Compound  Space group  Case  Method  Remark  Result  lab value
theta-Al2Cu  -  -  GGA-PBEsol  -  formation energy from the elements -0.18 eV/atom  formation enthalpy = -40.2 kJ/mol (θ)
ordered Na2Se0.75S0.25  #221  -  TPSS  -  theoretical band-gap energy 2.32 eV  -
BaCuZnAl  #160  -  GGA-PBEsol  -  elastic modulus C13 17.42 GPa; elastic modulus C33 79.17 GPa; elastic modulus C44 9.85 GPa; ν_H 0.297; aggregate compressional wave velocity V_P 3.922 km/s; shear sound speed (polycrystalline) 2.107 km/s  -
ordered Al0.8Ga0.2  #87  on the lattice of Al4Si  HSE  -  theoretical band-gap energy 0.00 eV  -
Ta3Nb2Zn  #123  -  SevenNet-l3i5 (machine-learned potential)  without LO-TO splitting  highest Γ-point phonon frequency 194 cm^-1  -
Pb2Sn2HgTe5  Cm  -  LAK  -  average electron effective mass 0.10 m₀  -
MgHg2ZnO4  Cm  -  MACE-MPA-0 (machine-learned potential)  -  G_Hill 23.37 GPa; modulus of elasticity (Hill average) 64.94 GPa; maximum zone-centre vibrational frequency of the computational cell 502.3 cm^-1; ν_H 0.390; aggregate compressional wave velocity V_P 4.110 km/s; shear sound speed (polycrystalline) 1.748 km/s  -
NaLuPoTe  #166  -  HSE  -  theoretical min. direct gap 2.758 eV  -
PtNi3  #166  +4.5% shear strain between [1-100] and [0001]  vdW-DF2  -  net magnetization 0.56 μ_B/atom  unstrained Ni0.75Pt0.25 (alloy): saturation moment per atom = 0.44 μB
ordered Mg0.5Hg0.5S  #12  on the lattice of MgHgSe2  HSE  -  theoretical band-gap energy 2.48 eV  -
In2AlGaB2As6  P1  -  PET-OMat-S (machine-learned potential)  -  Debye characteristic temperature from elastic data 338.0 K  -
delafossite PtCoO2  -  +3% biaxial strain in the (10-10) plane  OFR2  -  theoretical band-gap energy 0.00 eV  unstrained PtCoO2 (delafossite 3R, R-3m): band gap = 0 eV (metallic, no gap)
Hg3ZnTe4  Amm2  -  r²SCAN  -  min. optical phonon freq. at Γ (imag. as negative) 13.84 cm^-1  -
ZrAuCuSn  #216  -  GGA-PBEsol  -  N(E) within ~0.2 eV of E_F 0.434 states/eV per atom  -
PtRh3  #65  -  HSEsol  -  theoretical band-gap energy 0.00 eV  -
Y4NbV3Si4  #121  -  AM05  doubtful: it includes the strain energy of another functional's geometry  formation energy from the elements -0.61 eV/atom  -